Computed values

DFT-PBE run on LaSc2AlN4 in I-4m2 finished: atomic volume = 13.0 Å³/atom
DFT-PBEsol run on omeiite (OsAs2) finished: atomic volume = 16.9 Å³/atom [experimental value: volume = 16.66 Å³/atom (298 K, diffraction)]
vdW-DF run on fluorite-type CoSi2 in Fm-3m finished: atomic volume = 13.5 Å³/atom [experimental value: volume = 12.87 Å³/atom (diffraction)]
DFT-PBE run on PbTiO3 in Amm2, -2% biaxial strain in the (001) plane finished: atomic volume = 12.7 Å³/atom [experimental value: unstrained PbTiO3 (P4mm): volume = 12.63 Å³/atom (diffraction)]
DFT (r2SCAN) run on Hf3ZrTiN5 in Imm2, +1.5% biaxial strain in the (001) plane finished: atomic volume = 11.5 Å³/atom
DFT-PBE run on LuMn2BSi in Cmcm finished: atomic volume = 13.7 Å³/atom
DFT-PBE run on Cu2InScO4 in C2/m finished: atomic volume = 13.8 Å³/atom
DFT-PBEsol run on CuInPCl in I2_12_12_1, (001) plane strained biaxially by +1% finished: atomic volume = 22.8 Å³/atom
DFT (LDA) run on InScAsI in P-6m2 finished: atomic volume = 29.1 Å³/atom
DFT-PBE run on BaLa2Cu2O6 in I4/mmm finished: atomic volume = 14.4 Å³/atom
rev-vdW-DF2 run on Ge2Bi2Te5 in R3m, (0001) plane strained biaxially by -1% finished: atomic volume = 31.5 Å³/atom
DFT (LDA) run on 1T-HfS2, (0001) plane strained biaxially by -2.4% finished: atomic volume = 19.9 Å³/atom
CHGNet 0.3.0 (machine-learned potential) run on Fe8SiGe3 in P-6m2, at 2.5 GPa finished: atomic volume = 11.6 Å³/atom
DFT-PBE run on NiTi2 in Fm-3m finished: atomic volume = 16.7 Å³/atom [experimental value: NiTi2 (Fd-3m): volume = 15.11 Å³/atom (diffraction)]
PET-OMAD-S (machine-learned potential) run on W2GeSiO8 in Pmmm finished: atomic volume = 10.0 Å³/atom
DFT (r2SCAN) run on Al2In2BiAs2Sb in Pmm2, -1% strain applied along the [010] axis finished: atomic volume = 29.3 Å³/atom
DFT-PBE run on rutile SnO2 in P42/mnm, +3% biaxial strain in the (001) plane finished: atomic volume = 13.1 Å³/atom [experimental value: unstrained SnO2 (P42/mnm): volume = 11.97 Å³/atom (diffraction)]
MACE-MPA-0 (machine-learned potential) run on Sr2HfTiO6 in Amm2, -2.4% uniaxial strain along [100] finished: atomic volume = 13.3 Å³/atom
GFN1-xTB (tight binding) run on Ge2Si3 in R-3m finished: atomic volume = 22.9 Å³/atom
DFT (r2SCAN) run on CaAgAs in P63/mmc finished: atomic volume = 22.4 Å³/atom [experimental value: CaAgAs (P-62m): volume = 21.32 Å³/atom (diffraction)]
MACE-MPA-0 (machine-learned potential) run on RuCoSi2 in P4/mmm, at 9 GPa finished: atomic volume = 11.3 Å³/atom
MACE-MPA-0 (machine-learned potential) run on fcc Cu, 6 GPa finished: atomic volume = 11.6 Å³/atom [experimental value: Cu (Fm-3m) at ambient pressure: volume = 11.58 Å³/atom (diffraction)]
DFT (r2SCAN) run on cinnabar-type HgSe finished: atomic volume = 27.8 Å³/atom [experimental value: HgSe (F-43m): volume = 28.15 Å³/atom (diffraction)]
PET-OMAD-S (machine-learned potential) run on SrZnSe2 in P3m1, at 0.5 GPa finished: atomic volume = 29.8 Å³/atom